Simulation summary

According to r2SCAN, tetragonal Ba2Zn3InGa4 (space group P-4m2) has an average Bader volume of Ba of 26.4 Å^3, an average Bader volume of Zn of 19.9 Å^3, an average Bader volume of In of 25.0 Å^3 and an average Bader volume of Ga of 22.7 Å^3.
According to r2SCAN, rhombohedral Sr5In9 (space group R-3m) has a color coordinate L* of 82, a color coordinate a* of 1, a CIE 1976 b* coordinate of 0.00 and a chroma in the CIE L*a*b* colour space of 1.
According to r2SCAN, hexagonal Y6PtSn2 (space group P-62m) (remark: metallic, and in good metals electrons carry most of the heat) has a bulk-to-shear modulus ratio of 2.29, a longitudinal sound velocity of 4.06 km/s, a transverse sound velocity of 2.13 km/s, a Debye-averaged speed of sound of 2.38 km/s, a Debye characteristic temperature of 234 K and a minimum lattice thermal conductivity of 0.50 W/mK.
According to r²SCAN + SOC, tetragonal Rb4GeSe4 (space group P4_2/nmc) has a valence-band spin splitting of 0.00 meV, a valence-band linear Rashba/Dresselhaus spin-splitting coefficient of 0.00 eV Å, a spin splitting of the conduction band of 0.00 meV and a spin-splitting coefficient α for conduction electrons of 0.00 eV Å.
According to r2SCAN, tetragonal Ca2Ni4SiP3 (space group P4mm) has a Ca-3d N(EF) per eV per Ca atom of 0.30, a Ni-3d N(EF) per eV per Ni atom of 0.68, a Si-3p N(EF) per eV per Si atom of 0.34 and a P-3p N(EF) per eV per P atom of 0.32.
At the r2SCAN level, orthorhombic AgPdF5 (space group Immm) shows a N(EF) of 0.25 per eV per atom.
At the r²SCAN+rVV10 level, monoclinic Sr2Mg2As3 (space group C2/m) shows a C44 of 38.1 GPa, a C55 of 36.7 GPa, a C66 of 31.2 GPa, a C15 of -6.5 GPa, a C25 of 3.8 GPa and a C35 of -5.6 GPa.
According to r²SCAN+rVV10, monoclinic C2H8Co2O8P2 (space group P2_1/c) has a DOS effective mass md* of the conduction band of 23 m_e, a CB effective density of states at 300 K of 2.8e+21 per cm³, an energy of the next same-spin conduction band above the lowest conduction band of 0.00 eV, a hole effective mass of 6.6 m_e, a valence band DOS mass of 7.5 m_e and a hole effective density of states (Nv) at 300 K of 5.2e+20 per cm³.
At the r²SCAN shifted to the HSE06 gap + SOC level, monoclinic KUO3I (space group P2_1/m) shows a long-wavelength refractive index of 2.03, an optical permittivity ε_opt of 4.14, a refractive index at 589 nm of 2.43, a double refraction at long wavelengths of 0.216, a birefringence Δn at 589 nm of 0.719 and a direct-transition absorption onset at α = 1 × 10⁴ cm⁻¹ of 2.11 eV.
At the r²SCAN+U level, tetragonal Mn3V2O8 (space group I-4) shows a mean atomic volume of 12.3 A^3/atom. When Mn3V2O8 (Cmce) is measured, the volume is 11.96 Å³/atom (153 K, diffraction).
At the r2SCAN level, monoclinic Yb3Os2O10 (space group C2/m) shows a free-carrier plasma frequency of 0.54 eV, a root-mean-square Fermi velocity of 0.40 ×10⁵ m/s, a product of resistivity and mean free path of 81.4 ×10⁻¹⁶ Ω m², a smallest principal plasma frequency of 0.34 eV, an ωp,max of 0.67 eV and a resistivity scaling figure of merit ρλ for the best axis of 54.5 ×10⁻¹⁶ Ω m².
According to r²SCAN+rVV10, tetragonal LiTl2AgS4 (space group I-4) has an E(VB) − E(VB−1) of 0.00 eV.